Within DFT (PBEsol), triclinic ordered K0.5Na0.5GaO2 (space group P1) (remark: doubtful) is found to have a hole effective mass (harmonic mean over directions) of 1.876 m_0.

Within DFT (PBE), κ-aluminum oxide (-2.4% (010) biaxial strain) is found to have an E_strained − E_unstrained of 12.96 meV atom⁻¹ and an average in-plane stress (tensile positive) of -9.223 GPa.

Within SevenNet-0 (machine-learned potential), monoclinic TiSiN2O (space group Cm) is found to have a bulk modulus B of 122 GPa.

Within PET-OMAD-S (machine-learned potential), MgZnSn2O6 (space group Pm) is found to have an atomic volume of 11.8 Å^3/atom.

tetragonal PbCdSe2 (space group P-4m2) was studied in DFT (PBEsol), where its minimum optical phonon frequency ω_min at the Γ point (imaginary modes negative) equals 30.70 cm^-1.

Within DFT (PBE), cubic In4PN3 (space group P-43m) is found to have a minimum optical phonon frequency ω_min at the Γ point (imaginary modes negative) of 93.87 cm^-1.

monoclinic ordered MoTe0.75S1.25 (space group Cm) (-1.5% (100) biaxial strain) was studied in PBE+D3(BJ), where its E_strained − E_unstrained equals 6.573 meV atom⁻¹ and its average in-plane stress (tensile positive) equals -3.448 GPa.

Within MACE-MPA-0 (machine-learned potential), trigonal ordered Ga0.5Sc0.5N (space group P3m1) (fixed GaAlN2 cell) (remark: without LO-TO splitting) is found to have a highest-frequency Γ mode without LO–TO splitting of 702 cm^-1.

Within PET-OMat-S (machine-learned potential), TaMoGeSi3 (space group Amm2) (remark: without LO-TO splitting) is found to have a highest-frequency Γ mode without LO–TO splitting of 364 cm^-1.

Within SCAN, monoclinic hafnium orthosilicate (space group P2/c) (at 8 GPa) (remark: doubtful) is found to have a hole effective mass (harmonic mean over directions) of 1.911 m_0.

A sheet of WMoO6 (+0.8% biaxial strain in its plane) was studied in DFT (PBEsol) (remark: doubtful), where its effective mass of electrons equals 0.63 m_0.

Within DFT (PBEsol), orthorhombic ordered Cs0.5Rb2.5AuGe4 (space group Pmm2) (remark: doubtful) is found to have a hole effective mass (harmonic mean over directions) of 0.473 m_0.

Within GW (G0W0 from PBE), hexagonal MoSSe (space group P6_3mc) (remark: doubtful) is found to have a theoretical band gap of 1.12 eV. In the lab, MoSSe (P3m1) shows a band gap of 1.96 eV (film, 1 layer, 13 K, scanning tunnelling spectroscopy).

Within DFT (PBEsol), rhombohedral ZnCoO3 (space group R-3) (+0.5% uniaxial strain parallel to [0001]) is found to have a lattice parameter a of 4.878 Å, a length of lattice vector c of 13.58 Å, a mass density of 6.135 g/cm^3, a mean nearest-neighbour (NN) spacing of 1.878 Å, a shortest O nearest-neighbour distance of 1.855 Å and a maximum distance from O to its first-shell neighbors of 1.968 Å.

Within DFT-LDA, orthorhombic WTiO5 (space group Amm2) (-1.6% uniaxial strain parallel to [010]) is found to have a theoretical band gap of 0.00 eV.

Ta4Ni2B (space group Fd-3m) was studied in DFT (PBE), where its E_f equals -0.31 eV per atom.

Within DFT (PBEsol), monoclinic VCaCl5 (space group C2/c) is found to have a mass density of 2.562 g/cm^3, a mean nearest-neighbour (NN) spacing of 2.386 Å, a lattice parameter a of 10.82 Å, a b-axis length of 7.733 Å, a length of lattice vector c of 9.097 Å and a conventional unit-cell parameter β of 114.0 °.

Within HSE06@PBE, SrHfO3 (space group Cmcm) (+0.5% uniaxial strain along [100]) is found to have a theoretical minimum vertical band gap of 5.749 eV. Experimentally, SrHfO3 (Pnma) has a band gap of 6.1 eV (film, spectroscopic ellipsometry).

trigonal B6AsSb5 (space group P3m1) was studied in AM05 (remark: doubtful: it includes the strain energy of another functional's geometry), where its E_f equals 0.34 eV per atom.

trigonal MoNbN (space group P3m1) was studied in DFT (PBEsol), where its ΘD (elastic) equals 493.1 K.

Within HSE06@PBE, rhombohedral AlGa5N6 (space group R3) is found to have a theoretical minimum vertical band gap of 3.333 eV.

orthorhombic NbPb2ScO6 (space group Amm2) (+1% (001) biaxial strain) was studied in WC, where its theoretical band gap equals 2.63 eV. In experiments on unstrained NbPb2ScO6 (alloy, Pm-3m), the band gap is 3.2 eV (optical absorption edge).

Within DFT (PBEsol), zinc-blende Sn0.5Ge0.5 is found to have an atomic volume of 28.5 Å^3/atom.

cubic AlCoNi (space group F-43m) (-0.75% (001) biaxial strain) was studied in EAM (force field), where its E_strained − E_unstrained equals 0.736 meV atom⁻¹ and its average in-plane stress (tensile positive) equals -1.153 GPa.

Within DFT (PBEsol), BaSrHfTiO6 (space group Pmmm) is found to have an effective mass of electrons of 0.64 m_0.

Within PBE0@PBE, HfSnSi2O8 (space group I-4m2) is found to have a theoretical band gap of 5.15 eV.

β-tungsten monoboride (at 5 GPa) was studied in PET-MAD-S 1.6 (machine-learned potential), where its atomic volume equals 10.2 Å^3/atom. In the lab, WB (I41/amd) at ambient pressure shows a volume of 10.27 Å³/atom (diffraction).

Within PET-OMat-S (machine-learned potential), tetragonal ordered Ga0.75Al0.25As (space group P-4m2) is found to have a minimum optical phonon frequency ω_min at the Γ point (imaginary modes negative) of 64.96 cm^-1.

Within DFT (PBE), rhombohedral HgPbSTe (space group R3m) is found to have an atomic volume of 36.0 Å^3/atom.

Sc3InAl2N6 (space group C2) was studied in HSE06 hybrid DFT, where its theoretical minimum vertical band gap equals 2.900 eV.

tetragonal LiInO (space group P4/mmm) (under biaxial strain of +1.5% in the (001) plane, other dimensions fixed) was studied in MACE-MPA-0 (machine-learned potential), where its E_strained − E_unstrained equals 2.536 meV atom⁻¹ and its average in-plane stress (tensile positive) equals 1.904 GPa.

Within PET-MAD-S 1.6 (machine-learned potential), monoclinic ordered Sn0.5Si0.5Se2 (space group C2) is found to have an atomic volume of 31.3 Å^3/atom.